DFT results

formula; symmetry; case; method; remark; electron effective mass m* [mₑ]; observed
Sn₂Zn₃SeTe₄; Cm; -; LDA; doubtful: the gap is so narrow that the bands may be inverted; 0.32; -
Pb3Nb2SnO9; Cm; -; PBEsol; -; 0.96; -
defect chalcopyrite cadmium gallium selenide; -; -; PBE; -; 0.14; electron mass = 0.14 m_e (single crystal, 13 K, analysis of measured exciton spectra)
Pb₂SbBr; P3m1; -; WC; -; 0.37; -
KYHf₂O₆; Amm2; on the lattice of KLaHf2O6; r²SCAN; doubtful; 0.97; -
Na2BiPO6; R-3; -; PBE; -; 2.41; -
AgGaSeS; I2₁2₁2₁; -3% biaxial strain in the (001) plane, other dimensions held; PBEsol; -; 0.10; -
YF₃ (yttrium trifluoride); Pm3̄m; -; PBE; -; 0.66; -
Ca3SnI8; P3m1; -0.5% biaxial strain in the (0001) plane; rev-vdW-DF2; -; 0.41; -
CuAu-ordered Ga₂PAs; -; +1.6% biaxial strain in the (001) plane, other dimensions held; PBE; -; 0.04; -
SnO₂ (stannic oxide); P6₂22; -; PBE; -; 0.36; SnO2 (rutile, P42/mnm): electron mass = 0.24 m_e
CdZnSe₂; P3m1; on the lattice of CdZnS2; r²SCAN; -; 0.13; -
W2Se3S; -; sheet; GFN1-xTB (tight binding); -; 0.46; -
Ba₂SnZrO₆; P4/mmm; -; r²SCAN; -; 0.33; -
GeO; P4/nmm; -; optB88-vdW; -; 0.48; -
Ge2BiSb3Te8; Pm; -0.75% biaxial strain in the (001) plane; rev-vdW-DF2; doubtful: the gap is so narrow that the bands may be inverted; 0.12; -